First-principles data

We ran mBJ on ordered CdSe0.8Te0.2 (R3m) and found that its calculated smallest valence-to-conduction band gap at the same k-point is 1.239 eV. Experiment gives CdSe0.8Te0.2 (alloy, P63mc) a band gap of 1.56 eV (film, optical absorption).
We ran HSE03 on the Ti-Co compound Ti2Co (I4/mmm) and found that its magnetization M is 0.18 μB/atom.
We ran CHGNet 0.3.0 (machine-learned potential) on hafnium tantalum titanium oxide (HfTaTi2O8) (C2/m) (under biaxial strain of +3% in the (001) plane) and found that its volume per atom is 11.8 Å³ per atom.
When ordered Cd0.4Hg0.6S (R3m) (uniaxially strained by -2.4% along [1-100]) is calculated with HSE06, the volume per atom is 25.7 Å³ per atom.
We ran r²SCAN on the Zr-Au-Mg compound Zr2Au4Mg3 (P-3m1) and found that its average DOS within approximately ±0.2 eV of the Fermi level is 0.455 states/eV per atom.
When Ni6Ga2In (C2/m) is calculated with r²SCAN, the formation enthalpy is -0.12 eV atom⁻¹.
When O2SeTb2 (I4/mmm) is calculated with GGA-PBEsol, the magnetization M is 2.40 μB/atom.
We ran r²SCAN+SOC on the Ag-Cu compound Ag5Cu3 (P2/m) ((001) in-plane biaxial strain of +1.6%, no out-of-plane cell relaxation) and found that its average DOS within approximately ±0.2 eV of the Fermi level is 0.306 states/eV per atom.
When tantalum molybdenum sulfide (TaMo2S4) (C2/m) is calculated with SCAN, the average DOS within approximately ±0.2 eV of the Fermi level is 0.302 states/eV per atom.
When strontium silicide (Sr2Si3) (Cmcm) (under biaxial strain of -2.4% in the (001) plane) is calculated with r²SCAN, the lattice parameter a is 4.659 Å, the unit-cell parameter b is 25.07 Å, the cell parameter along the c axis is 4.093 Å, the density is 3.605 g/cm^3, the average nearest-neighbor distance is 2.716 Å and the shortest Si–neighbor distance in the first coordination shell is 2.333 Å. Measurements on unstrained Sr2Si3 (phase not stated) find a density of 3.197 g/cm³ (X-ray).
When H4Si (C2/c) (at a pressure of 2 GPa) is calculated with HSE06+D3(BJ), the calculated smallest valence-to-conduction band gap at the same k-point is 7.087 eV.
When Mn2Co2PdPt5Ni6 (Fmm2) is calculated with PET-OMat-S (machine-learned potential), the modulus of rigidity (Hill average) is 86.66 GPa, the Young's modulus (Voigt–Reuss–Hill average) is 223.8 GPa, the Voigt-Reuss-Hill Poisson ratio ν_VRH is 0.291, the polycrystalline P-wave velocity is 4.722 km/s, the polycrystalline shear wave velocity is 2.563 km/s and the Debye temperature from elastic constants is 361.4 K.
When scandium copper aluminum oxide (Sc2CuAlO5) (P3m1) is calculated with rev-vdW-DF2, the formation enthalpy is -2.74 eV atom⁻¹.
We ran HSE06 on AgAsC2Mn4 (P-6m2) and found that its magnetization M is 1.78 μB/atom.
When sodium copper tin chloride (Na2CuSnCl6) (R3) is calculated with PET-OMat-S (machine-learned potential) (remark: without LO-TO splitting), the ω_max(Γ) is 211 cm^-1.
We ran LAK on Ir3Al (I4/mcm) (at 10 GPa) and found that its calculated energy band gap is 0.00 eV.